Computed values

When ZrCuSiAs-type LaZnAsO is calculated with LDA+U, the mean atomic volume is 17.9 Å³ per atom.

When TlAlPAs (Pmm2) is calculated with PET-OMat-S+D3(BJ) (machine-learned potential), the mean atomic volume is 24.9 Å³ per atom.

When YTaO4 (Cmc21) is calculated with DFT-PBEsol, the mean atomic volume is 13.0 Å³ per atom. As measured, YTaO4 (P2/c) has a volume of 12.22 Å³/atom (diffraction).

When La2Y2GePTe2 (Cmm2) (superlattice with 2/2 periodicity) is calculated with DFT-r2SCAN, the mean atomic volume is 29.3 Å³ per atom.

When LuTaN2 (P63/mmc) is calculated with MACE-MPA-0 (machine-learned potential), the mean atomic volume is 11.5 Å³ per atom.

When TiPd2 (I4/mmm) is calculated with DFT-r2SCAN, the mean atomic volume is 15.3 Å³ per atom.

We ran revTPSS on InAl2NP2 (P3m1) and found that its mean atomic volume is 18.8 Å³ per atom.

We ran r2SCAN+D3(BJ) on HfSeTe (P-3m1) and found that its mean atomic volume is 27.9 Å³ per atom.